r2SCAN+rVV10 predicts that ZnY$_{6}$Te$_{2}$ (space group Pnma) has a volume per atom of 28 Å³ per atom.
r2SCAN predicts that BeInF5 (space group C2/c) has a volume per atom of 13 Å³ per atom.
r2SCAN predicts that IrAlSrO$_{6}$ (space group P312) has a volume per atom of 13 Å³ per atom.
r2SCAN gives AgTeO$_{3}$ (space group P2$_{1}$/c) a volume per atom of 15 Å³ per atom.
When NiLaO3 (R-3c) is measured, the volume is 11.30 Å³/atom (diffraction). r2SCAN+U predicts that NiLaO$_{3}$ (space group I4/mcm) has a volume per atom of 11 Å³ per atom.
r2SCAN+rVV10 predicts that TlMnScSe3 (space group Cmcm) has a volume per atom of 25 Å³ per atom.
r2SCAN+U predicts that Mn3O2F4 (space group P-1) has a volume per atom of 12 Å³ per atom.
r2SCAN predicts that GaPdCoHf (space group F$\bar{4}$3m) has a volume per atom of 15 Å³ per atom.
r2SCAN+rVV10 predicts that Pu$_{2}$NpK$_{2}$S$_{6}$ (space group C2/m) has a volume per atom of 29 Å³ per atom.
In experiments on EuI2 (Pnma), the volume is 41.82 Å³/atom (293 K, diffraction). r2SCAN+rVV10 gives EuI$_{2}$ (space group Pnma) a volume per atom of 41 Å³ per atom.
r2SCAN+rVV10 predicts that CaKAt$_{3}$ (space group Cmcm) has a volume per atom of 43 Å³ per atom.
r2SCAN gives AlPd$_{2}$Zr$_{2}$ (space group P4/mbm) a volume per atom of 19 Å³ per atom.